Calculated properties

At the r2SCAN level, BiMg3Sb (space group #156) shows a heat of formation of -0.40 eV/atom.
According to HSE06, SrGaTaO5 (space group C2/c) has a theoretical bandgap of 5.27 eV.
According to r2SCAN, the Ag2GeSeS2 (100) surface (space group #36) has a γ_surf of 0.19 J/m2.
According to r2SCAN+rVV10, hexagonal Li2O2 has a volume of 7.9 Å³ per atom. In the lab, it shows a volume of 8.37 Å³/atom (diffraction).
At the r2SCAN level, the Nb4TiC4 (101) surface (space group #12) shows a workfunction of 3.90 eV.
According to vdW-DF3-opt2, rhombohedral LaOF (space group R-3m) has a magnetization M of 0.00 Bohr magnetons per atom.
At the the study of doping limits (r2SCAN, against HSE06's band edges) level, γ-Li3PS4 shows an n-type doping limit (E_CBM − E_F) of 1.254 eV and a p-type pinning energy relative to the VBM of 0.68 eV.
At the r2SCAN+rVV10 level, ZnCs2Se2 (space group #72) shows a theoretical bandgap of 2.76 eV.
According to r2SCAN+rVV10, BiAuMo2O8 (space group C2/m) has a splitting between the lowest and next conduction bands at the conduction band minimum of 0.20 eV, a minimum splitting between the top two valence bands near the VBM of 0.08 eV, a smallest principal effective mass of holes of 1.26 m0, a largest principal effective mass of holes of 7.52 m0, a depth of the highest opposite-spin valence state below the valence band maximum of 0.00 eV and a splitting between the top two valence bands at the VBM of 0.12 eV.
At the r2SCAN level, CuMgCa4 (space group #216) shows a heat of formation of -0.06 eV/atom.
According to r2SCAN+rVV10, ScLiBr4 (space group #10) has a self-trapped hole level depth of 1.77 eV and a hole self-trapping energy of 0.60 eV.
According to HSE06, BiInO4 (space group Cmmm) has a theoretical lowest direct bandgap of 0.94 eV, a theoretical SOC-corrected band gap of 0.99 eV, a crystal density of 8.12 g cm⁻³ and an E_compound − E_competing phases of 55 meV/atom.
According to r2SCAN, Ti4N (space group #53) has a shear modulus of elasticity of 74 GPa and an E-modulus of 191 GPa.
According to r2SCAN+rVV10, TcSn3Hg4Ag8Se16 (space group #8) (remark: the magnetic order is undecided) has a magnetization M of 0.00 Bohr magnetons per atom.
At the r2SCAN+rVV10 level, NaCl-type LaSe shows a magnetization M of 0.00 Bohr magnetons per atom.
At the r2SCAN level, the V2Na5N5 (31-1) surface (space group #12) (remark: perhaps lowered by a distortion) shows a γ_surf of 0.65 J/m2.
According to r2SCAN, Sc2CaO (space group #166) has a heat of formation of -1.39 eV/atom.
At the r2SCAN level, BaRh5Sb3 (space group Cmcm) shows a magnetization M of 0.00 Bohr magnetons per atom.
According to r2SCAN, MnGe2Se4 (space group #166) has a heat of formation of -0.41 eV/atom.
At the r2SCAN+rVV10 level, Bi10Te3 (space group #166) shows a B_0 of 34 GPa.
According to r2SCAN, the Mo2Nb5Ta5 (110) surface (space group #12) has a workfunction of 3.82 eV.
At the r2SCAN+U+rVV10 level, CdMoTeO6 (space group P-421m) shows a magnetization M of 0.00 Bohr magnetons per atom.
At the r2SCAN level, the TiCa4N4 (101) surface (space group #2) shows a γ_surf of 1.11 J/m2.
According to PBEsol, ZnTi6Sb (space group #187) has a volume of 16.4 Å³ per atom.
According to r2SCAN, In4Pt4Sr3 (space group #71) has a crystal density of 9.59 g cm⁻³, an E_compound − E_competing phases of -1 meV/atom, an E_coh per atom of 4.28 eV/atom and an electronic density of states at the Fermi level N(E_F) of 0.43 per eV per atom.
At the r2SCAN+rVV10 level, WLa6O12 (space group #148) shows a B_0 of 136 GPa.
At the HSE06 level, AlInCu2S4 (space group #82) shows a theoretical lowest direct bandgap of 2.11 eV and a theoretical SOC-corrected band gap of 2.09 eV.
At the r2SCAN level, ZrBaN2 (space group #129) shows a r2SCAN high-frequency relative permittivity of 6.76.
According to HSE06, Cu12Sb3AsS16 (space group #38) has a theoretical bandgap of 0.91 eV.
According to r2SCAN, Ti2PSe (space group P-6m2) has a magnetization M of 0.32 Bohr magnetons per atom.
According to RPA, on RPBE's structures, the B2 CoTi (110) surface (sites: 1) has an oxygen adsorption energy in the random phase approximation of -2.69 eV.
According to r2SCAN, Ca3Cu4 (space group Immm) has a heat of formation of -0.09 eV/atom.